First-principles data

SCAN+rVV10 predicts that Zr4WCr (P4/mmm) has a net spin moment of 0.48 μB per atom.
As measured, HfCo2Sn (Fm-3m) has a net moment of 0.502 μB/atom (or 2.15 when corrected for impurity phases, extrapolated to 0 K, by SQUID magnetometry, on an arc-melted, annealed sample). HISS predicts that Heusler HfCo2Sn (Fm-3m) has a net spin moment of 0.58 μB per atom.
r2SCAN predicts that Cu₂MoBr₆ (R3̄) has a net spin moment of 0.22 μB per atom.
TPSS gives CoIrAg (I4mm) (constrained to the CoNiAg lattice) a net spin moment of 0.55 μB per atom.